Simulation summary

Crystal & Symmetry & System & Method & Remark & Result & expt. \\
\hline
GeBiSbSe$_4$ & - & ultrathin sheet & PBE & doubtful: so small a gap may close between the k-points & calculated band-gap energy 0.04 eV & - \\
SrMnPbBi & I4/mmm & - & SCAN & not the ground state & mean density of states in a window of roughly ±0.2 eV centred on E$_F$ 0.683 states/eV per atom; spin polarization near the Fermi level -29.55 %; maximum spin magnetic moment on a single atom 4.097 μB & - \\
WC-type tantalum monocarbide & - & - & PBEsol & - & volume 11.3 Å^3/atom & TaC (Fm-3m): volume 11.04 Å³/atom (diffraction) \\
ordered NiGe$_{0.5}$Si$_{0.5}$ & P2$_1$, monoclinic & - & r²SCAN & - & volume 12.0 Å^3/atom & - \\
Li$_5$TiNAs$_2$ & P4/mmm, tetragonal & - & MACE-MPA-0 (machine-learned potential) & - & volume 13.9 Å^3/atom & - \\
Na2PtO2 & Immm & -1.2% biaxial strain in the (001) plane & PBE & - & lowest zone-centre optic mode frequency (negative when imaginary) 118.6 cm⁻¹ & - \\
LuScSi$_2$O$_7$ & C2, monoclinic & +1.6% biaxial strain in the (010) plane, other dimensions held & B3LYP & - & calculated lowest direct band-gap energy E$_{dir}$ 6.943 eV & - \\
Cs2NaSbCl6 & P4/mmm & P4/mmm order with 67% unlike pairs & PET-MAD-S 1.6 (machine-learned potential) & - & E − E(Fm$\bar{3}$m ordering) 25.91 meV atom⁻¹ & - \\